Computed values

A15 Mo3Al (Pm-3n)
functional: MACE-MPA-0 (machine-learned potential)
formation energy: -0.24 eV atom⁻¹

ordered Mg0.5Zn0.5Al2O4 (F-43m)
functional: AM05
remark: doubtful: it includes the strain energy of another functional's geometry
formation energy: -2.81 eV atom⁻¹

BN (F-43m)
functional: GW (G₀W₀@PBEsol)
calculated Eg: 6.05 eV
measured: band gap = 6.0 eV (cubic, uncertainty 0.5 eV, X-ray emission spectra)

ScAgO2 (P63/mmc)
functional: GW (G₀W₀@PBEsol)
calculated minimum direct energy gap: 4.004 eV

fcc aluminum, at 10 GPa
functional: r2SCAN meta-GGA
λ: 0.272
electron mean free path at 300 K: 41.40 nm
measured: Al (Fm-3m) at ambient pressure: electron–phonon coupling constant = 0.39 (empirical value)

B2PSb (R3m)
functional: r²SCAN+D4
average electron effective mass: 0.31 mₑ

InBN2 (P-4m2)
functional: PET-OMAD-S (machine-learned potential)
mean atomic volume: 9.9 Å^3/atom

fluorite-type PtSn2 (Fm-3m), +1.5% uniaxial strain along [111]
functional: DFT (PBEsol)
phonon-limited in-plane resistivity ρab at 300 K: 11.88 micro-ohm cm
phonon-limited electrical resistivity ρc at 300 K: 11.81 micro-ohm cm
λ: 0.345
electron mean free path at 300 K: 13.22 nm

Li2CN2 (lithium carbodiimide) (I4/mmm)
functional: DFT (PBE)
mean atomic volume: 12.1 Å^3/atom
measured: volume = 11.78 Å³/atom (diffraction)

CdCl2-type cadmium(II) bromide, +3% uniaxial strain along [11-20]
functional: PET-OMat-S+D3(BJ) (machine-learned potential)
average lattice thermal conductivity at 300 K: 1.390 W/m-K
κ_lat ⊥ c at 300 K: 1.830 W/m-K
phonon thermal conductivity along the c-axis at 300 K: 0.511 W/m-K
isotropic average of the lattice thermal conductivity tensor at 300 K in the absence of isotopic disorder: 1.394 W/m-K

NbVRuC (P-6m2)
functional: DFT (PBEsol)
formation energy: -0.36 eV atom⁻¹

MgSe (magnesium selenide) (Cmc21)
functional: DFT-LDA
mean atomic volume: 25.3 Å^3/atom

hexagonal lanthana, +1% uniaxial strain along [11-20], other dimensions held
functional: DFT (PBEsol)
mean nearest-neighbor separation: 2.424 Å
shortest bond length from O to its first coordination sphere: 2.357 Å
longest O bond length in the first coordination shell: 2.716 Å

NbMoRhAl (P4mm)
functional: DFT (PBEsol)
mean atomic volume: 15.2 Å^3/atom

ordered Al0.25In0.75 (I4/mmm)
functional: r2SCAN meta-GGA
calculated Eg: 0.00 eV

ζ′-Au5Sn
functional: optB86b-vdW
N(E) within ~0.2 eV of EF: 0.282 states/eV per atom

TiVCN (P3m1)
functional: DFT (PBEsol)
ρ_calc: 5.566 g cm⁻³
mean nearest-neighbor separation: 2.091 Å
length of lattice vector a: 2.842 Å
cell length c: 5.324 Å
⟨d⟩ from the V site to its 6 NNs: 2.078 Å

Mg2Si (magnesium silicide) (Fm-3m), +0.8% uniaxial strain along [111]
functional: PET-MAD-S 1.6 (machine-learned potential)
energy relative to the unstrained structure: 0.501 meV/atom
uniaxial stress σ (positive in tension): 0.915 GPa

ZrW2 (Fd-3m)
functional: EAM (force field)
mean atomic volume: 18.5 Å^3/atom
measured: volume = 18.40 Å³/atom (diffraction)

OsS2 (P42/mnm)
functional: DFT (PBEsol)
ρ_calc: 8.253 g cm⁻³
mean nearest-neighbor separation: 2.308 Å
length of lattice vector a: 5.282 Å
cell length c: 3.669 Å
⟨d⟩ from the S site to its 3 NNs: 2.319 Å
measured: OsS2 (erlichmanite, Pa-3): density = 9.52 g/cm³ (from X-ray cell)

C (Fd-3m), +2% biaxial strain in the (001) plane, other dimensions held
functional: HSE06@PBE
calculated minimum direct energy gap: 6.452 eV
measured: unstrained C (diamond, Fd-3m): smallest direct gap = 7.4 eV (300 K)

ringwoodite (magnesium orthosilicate)
functional: vdW-DF-C09
remark: doubtful
hole effective mass mh* harmonically averaged over directions: 6.830 mₑ

TiTaCN (P4/mmm)
functional: MACE-MPA-0 (machine-learned potential)
formation energy: -1.09 eV atom⁻¹

wurtzite ZnS (P63mc), +0.8% uniaxial strain along [0001]
functional: DFT-LDA
energy relative to the unstrained structure: 0.445 meV/atom
uniaxial stress σ (positive in tension): 0.963 GPa